Ca2MgZn3O6 in R3, No. 146 by rigid-ion Morse (force field) -> cell volume per atom 14 Å3/atom
Ru7Rh3 in P-6m2, No. 187 by DFT-PBEsol -> enthalpy of formation 0.0 eV/atom
rocksalt ScBi in Fm-3m, No. 225 by PET-OMAD-S (machine-learned potential) -> cell volume per atom 26 Å3/atom
ordered In0.5Ga0.5N in P3m1, No. 156, -1% strain applied along the [11-20] axis by GFN1-xTB (tight binding) -> cell volume per atom 15 Å3/atom
YCl3 in P63/m, No. 176, uniaxial [0001] strain of -2.4%, laterally clamped by DFT-r2SCAN (remark: doubtful) -> directional harmonic mean hole mass ⟨1/mh*⟩⁻¹ 1.246 m₀
VOCl in Pmmn, No. 59, (001) biaxial strain, ε = +2.25% by DFT (LDA) (remark: doubtful: it relaxed to a cell whose proportions differ from the given one's by over 8%) -> cell volume per atom 15 Å3/atom [experiment: unstrained VOCl (Pmmn): volume 16.44 Å³/atom (diffraction)]
FeAl in Pm-3m, No. 221, (110) biaxial strain, ε = +1% by DFT-PBEsol (remark: doubtful) -> ⟨σ∥⟩ (tension positive) 3.982 GPa
SnSi5 in P31m by DFT-PBE -> enthalpy of formation 0.1 eV/atom
Cr2MoN3 in Immm, No. 71 by DFT-PBE -> total magnetic moment per atom 0.8 μ_B/atom
SiO2 in Pna21, No. 33, uniaxial [001] strain of +1.6%, laterally clamped by HSE06@PBE -> calculated Eg (direct) 7.486 eV [experiment: unstrained SiO2 (P42/mnm): optical gap 8.75 eV (single crystal, 290 K, optical absorption threshold)]
Al5BSb6 in P3m1, No. 156 by DFT-PBEsol -> elastic modulus C44 23.92 GPa, polycrystalline Poisson's ratio ν (Hill average) 0.280, empirically estimated Vickers hardness 4.446 GPa, longitudinal sound speed in the polycrystalline material 4.669 km/s, polycrystalline shear wave velocity 2.581 km/s, Debye temperature from elastic wave velocities 283.9 K
Gd3Ag4Ge in I4/mcm by PBE+U -> total magnetic moment per atom 2.8 μ_B/atom
GeO in P4/nmm, No. 129 by rev-vdW-DF2 -> ρ_calc 5.160 g/cc, average nearest-neighbor distance 2.081 Å, a-axis lattice constant 3.604 Å, unit-cell edge length c 4.391 Å, Ge-site bond length averaged over the 4 nearest neighbours 2.081 Å
Al4Te2SeS in P3m1, No. 156, (0001) biaxial strain, ε = +1.6% by PBE+D3(BJ) (remark: doubtful) -> average high-frequency dielectric constant 7.734
Y2WO6 in Cmce, on the lattice of Bi2WO6 by rSCAN (remark: doubtful) -> directional harmonic mean hole mass ⟨1/mh*⟩⁻¹ 1.786 m₀
HfSnGeSiO8 in Pmmm, No. 47 by DFT-HSE06 -> calculated Eg (direct) 3.178 eV